Calculations on Ba₃VO₆ in P1̄, No. 2 with r2SCAN yield a magnetic moment of 0.1 μB/atom.
With r2SCAN, we obtain for Sr2O(CN2) in R-3m a magnetic moment of 0.0 μB/atom.
With r2SCAN+U, we obtain for LaBi₃Ni₄O₁₂ in P1, No. 1 a magnetic moment of 0.0 μB/atom.
With MS2, we obtain for HfCuGa in P6₃mc, No. 186 a magnetic moment of 0.0 μB/atom.
With r2SCAN, we obtain for HfPd₂Cu in I4/mmm, No. 139 a magnetic moment of 0.0 μB/atom.
With r2SCAN, we obtain for Ba₃Sb₂O in Pbam, No. 55 a magnetic moment of 0.0 μB/atom.
With r2SCAN, we obtain for Mg₂Co₅B₄ in Pbam, No. 55 a magnetic moment of 0.3 μB/atom.
Calculations on sarcopside-type Ni₃(PO₄)₂ with r2SCAN+U (remark: the magnetic order is undecided) yield a magnetic moment of 0.2 μB/atom.
With r2SCAN, we obtain for AgCr5S8 in Cm (remark: the magnetic order is undecided) a magnetic moment of 1.1 μB/atom.
With r2SCAN+rVV10, we obtain for CsSb₅Te₈ in C2/m, No. 12 a magnetic moment of 0.0 μB/atom.
Calculations on CuGaSnSe4 in I-4 with r2SCAN yield a magnetic moment of 0.0 μB/atom.
With r2SCAN+U+rVV10, we obtain for Ti₃SnO₈ in Cmmm, No. 65 a magnetic moment of 0.0 μB/atom.
With PBEsol, we obtain for Sm₂FeGe₄ in Amm2, No. 38 (remark: 4f moments left out; the magnetic order is undecided) a magnetic moment of 0.0 μB/atom.
With r2SCAN, we obtain for Ho₂Th in Immm, No. 71 (remark: 4f moments left out) a magnetic moment of 0.0 μB/atom.
Calculations on Pb2TeS in R-3m with r2SCAN yield a magnetic moment of 0.0 μB/atom.
With r2SCAN, we obtain for Mg2ZnO3 in P-3m1 a magnetic moment of 0.0 μB/atom.
Calculations on wurtzite-kesterite Cu₂ZnSiS₄ with r2SCAN yield a magnetic moment of 0.0 μB/atom.
With r2SCAN, we obtain for Ba3PdIn2 in Pnma a magnetic moment of 0.0 μB/atom.
Calculations on Sr₄Zn₃GaH₄ in Pm, No. 6 with r2SCAN yield a magnetic moment of 0.0 μB/atom.
Calculations on KEu₂Cl₇ in P2₁/c, No. 14 with HSE06 (remark: the magnetic order is undecided) yield a magnetic moment of 1.2 μB/atom.
Calculations on Ca₂ZnGe₃ in Fddd, No. 70 with r2SCAN yield a magnetic moment of 0.0 μB/atom.
Calculations on AgBiTe₂ in R3̄m, No. 166 with r2SCAN+rVV10 yield a magnetic moment of 0.0 μB/atom.
Calculations on α-MnAs in P6₃/mmc, No. 194 with r2SCAN yield a magnetic moment of 1.8 μB/atom. Experiment gives MnAs (P63/mmc) a saturation moment per atom of 1.725 μB (hexagonal NiAs-type, 4.2 K).
With r2SCAN, we obtain for cubic Laves phase ThRu₂ (remark: the magnetic order is undecided) a magnetic moment of 0.0 μB/atom.